Ti3MoAl8 (Cm)
functional: r2SCAN
ΔEf: -0.4 eV/atom

ZrTaSn2Te8 (P2/m)
functional: r2SCAN+D3(BJ)
average nearest-neighbor distance at the 3-coordinate Te site: 2.916 Å

Cd5OTe4 (I-4m2), -3.6% uniaxial strain along [001]
functional: GW (G0W0@r2SCAN)
theoretical bandgap energy: 1.4 eV

Na3Ag3Sb2 (R-3m)
functional: AM05
ΔEf: -0.2 eV/atom

Mg2LuTaO6 (R3)
functional: PBEsol
ΔEf: -3.1 eV/atom

SiTe (Cmc21)
functional: HSE06
theoretical direct band gap: 0.917 eV

CoAu3In3Sn (Pmm2), spins alternating (010) planes
functional: PBEsol
magnetization M: 0.0 μB per atom

Nb5Ni (Cmmm)
functional: PBEsol
volume: 16 Å^3/atom
measured: Nb5Ni (Fd-3m): volume = 16.44 Å³/atom (diffraction)

Ta2Ni2Au (P4/mbm)
functional: PBEsol
volume: 14 Å^3/atom

Cu3Sn (P63/mmc), +1.5% shear strain between [0001] and [11-20]
functional: r2SCAN
avg. NN distance rNN: 2.607 Å
shortest Cu–X distance (X in the first shell): 2.572 Å
longest Cu–X distance (X = first-shell neighbor): 2.969 Å

Li3CuF6 (R3)
functional: r2SCAN
volume: 9 Å^3/atom

Mo3WO12 (Cm), +3% biaxial strain in the (001) plane
functional: r2SCAN+rVV10
theoretical direct band gap: 2.428 eV

Co3Au3Sn2 (Pm), -1% uniaxial strain along [010]
functional: HSE06
remark: doubtful: the cells may be in different spin or electronic states, so their differences needn't come from the stated change
near-Fermi-level density of states (DOS, window half-width ≈ 0.4 eV): 0.281 states/eV per atom
largest atomic spin magnetic moment: 1.912 Bohr magnetons

HfFeAl5 (P4/mmm)
functional: rVV10
remark: doubtful: it includes the strain energy of another functional's geometry
ΔEf: -0.4 eV/atom

Zr5Tl (Amm2)
functional: PBEsol
near-Fermi-level density of states (DOS, window half-width ≈ 0.2 eV): 1.154 states/eV per atom
energy relative to the Cmmm phase: 65.34 meV per atom

Pb2TiSnO6 (Fm-3m)
functional: SevenNet-0 (machine-learned potential)
ΔEf: -1.9 eV/atom

MnNF (Pmn21), at 8 GPa
functional: HSE06
theoretical bandgap energy: 1.3 eV

Mg6SnAl (P4/mmm)
functional: PBEsol
near-Fermi-level density of states (DOS, window half-width ≈ 0.2 eV): 0.423 states/eV per atom

MgAg2SnSe4 (I-42m), +1.5% biaxial strain in the (110) plane
functional: HSE06
theoretical direct band gap: 1.011 eV
elastic strain energy: 2.822 meV per atom
mean biaxial stress (tension positive): 1.105 GPa

Sr2AlNbO6 (P4/mmm), +2% uniaxial strain along [001]
functional: HSE12
theoretical bandgap energy: 2.3 eV

Sr2YBiO2Te3 (Cm), +2.4% biaxial strain in the (001) plane, other dimensions held
functional: r2SCAN
remark: doubtful
hole effective mass (harmonic mean over directions): 0.643 m_0

Ni9SbSn2 (P4/mmm)
functional: MACE-MPA-0 (machine-learned potential)
Voigt–Reuss–Hill shear modulus: 78.54 GPa
VRH-averaged elastic modulus E: 204.0 GPa
elastic constant C11: 248.6 GPa
elastic constant C12: 130.0 GPa
elastic constant C13: 129.6 GPa
elastic constant C33: 246.7 GPa

Cs2MgGe (Cmcm)
functional: SOGGA
remark: without LO-TO splitting
highest phonon wavenumber at q = 0 (without LO–TO splitting): 325 cm^-1

Tl5Br4I (C2/m), +3% biaxial strain in the (001) plane, other dimensions held
functional: GW (G0W0@PBEsol)
theoretical direct band gap: 3.301 eV